Crystal	Symmetry	Case	expt.	Theory	Remark	Volume [Å³ per atom]
Ru5Co2Ni	R-3m	-	-	MACE-MPA-0 (machine-learned potential)	-	13
IrRhCoCu	#156	FM configuration	-	GGA-PBEsol	-	13
Sn4Si3Ge	#156	ε_biax = -1.5% in the (0001) plane	-	GGA-PBEsol	-	27
Mg4CrSTe4	#82	-	-	PET-OMat-S (machine-learned potential)	doubtful: it relaxed to a cell whose proportions differ from the given one's by over 8%	31
ScGa2BN4	#160	-	-	r²SCAN	-	11
Zr3O	#167	ε_biax = +1% in the (11-20) plane	unstrained Zr3O (R-3c): volume 17.83 Å³/atom (diffraction)	vdW-DF2	-	19
In2CN2O2	#164	-	-	GGA-PBEsol	-	12
Sr3Ga2As4	#12	ε_[010] = +1%, uniaxial	-	r²SCAN	-	28
Ni7Cd	#225	-	-	PET-OMat-S (machine-learned potential)	-	12
Pd3In4	C2/m	-	-	GGA-PBEsol	-	20
ilmenite-type ZnSnO3	-	ε_[0001] = +0.5%, uniaxial	-	r²SCAN	-	11
SrMn3O4	#123	-	-	GGA-PBEsol	-	13
ZrSeS4	#10	-	-	PET-OMAD-S+D3(BJ) (machine-learned potential)	-	20
CdSr2PtO5	Immm	-	-	vdW-DF2	-	16
Br	#64	-	volume 33.99 Å³/atom (250 K, diffraction)	SevenNet-0+D3(BJ) (machine-learned potential)	doubtful: it relaxed to a cell whose proportions differ from the given one's by over 8%	31
NbV4Ir	F-43m	-	-	r2SCAN+rVV10	-	14
CS14	R-3m	at 0.5 GPa	CS14 (R-3m) at ambient pressure: volume 25.30 Å³/atom (diffraction)	PBEsol+D3	-	23
ZrTi2C3	#71	-	-	PET-OMAD-S (machine-learned potential)	-	11
Fe2Pt	#12	-	-	BEEF-vdW	-	14
hexagonal Cr2N	-	-	volume 9.97 Å³/atom (diffraction)	r²SCAN	-	10
Hf2TiNi4Ge4	#71	-	-	r²SCAN	-	14
CdMoF6	#148	ε_biax = +1.6% in the (0001) plane	-	GGA-PBEsol	-	16
NaLiRu2Se6	#5	-	-	MACE-MPA-0 (machine-learned potential)	-	21
Sr2ZrPbO6	#14	-	-	SevenNet-0 (machine-learned potential)	-	15